Calculated properties

The (0001) surface of α-quartz GeO2 (P3221) (9.5 Å film) was studied in PBE0@PBE, where its electron affinity equals 4.03 eV.
A two-dimensional structure of cadmium difluoride was studied in LAK, where its electron affinity equals 4.79 eV.
The (11-20) surface of MgZnSe2 (R3m) (4.1 Å film) was studied in PBE, where its electron affinity equals 3.39 eV.
Within PBEsol, the gallium monophosphide (110) surface (9.6 Å slab) is found to have an electron affinity of 4.46 eV. Measurements on it find an electron affinity of 3.74 eV ((110) face, photoemission ionisation energy less the band gap).
Within r2SCAN, the (010) surface of Li3Al2GaO6 (C2/m) (12.8 Å film) is found to have an electron affinity of 2.08 eV.
A two-dimensional structure of Pt2TeSSe2 was studied in PBE (remark: doubtful), where its electron affinity equals 4.19 eV.
The (10-10) surface of AlVC2 (P63mc) (8.6 Å film) was studied in LDA, where its electron affinity equals 5.37 eV.
Within PBE, the ZrSiN2O (010) surface (Cc) (5.7 Å slab) is found to have an electron affinity of 3.77 eV.
A two-dimensional structure of rhombohedral bismuth(III) iodide (R-3) (2L) was studied in PBE+D3(BJ), where its electron affinity equals 3.93 eV.
Within PBEsol+D3, a two-dimensional structure of ordered CdI1.5Cl0.5 (R-3m) (3L) is found to have an electron affinity of 4.10 eV.
Within PBE, Si substituting for B in a sheet of BN (1 in 16) is found to have an electron affinity of 3.01 eV.
the ordered Sn0.25Si0.25Ge0.5 (11-20) surface (R3m) (slab thickness 4.1 Å, H-passivated) was studied in PBE, where its electron affinity equals 2.87 eV.
the cadmium orthosilicate (010) surface (Pbam) (9.7 Å slab) was studied in LDA, where its electron affinity equals 4.76 eV.
the baddeleyite-type titanium(IV) oxide (100) surface (4.7 Å slab) was studied in r2SCAN, where its electron affinity equals 5.15 eV. Experimentally, TiO2 (rutile, P42/mnm) has an electron affinity of 3.9 eV (approximate).
Within LDA, the InGaAlAs3 (11-20) surface (P3m1) (4.2 Å slab) is found to have an electron affinity of 3.71 eV.
The (110) surface of roquesite (copper indium disulfide) (5.9 Å slab) was studied in PBE+D3, where its electron affinity equals 4.29 eV. In experiments on CuInS2 (chalcopyrite, I-42d), the electron affinity is 4.04 eV.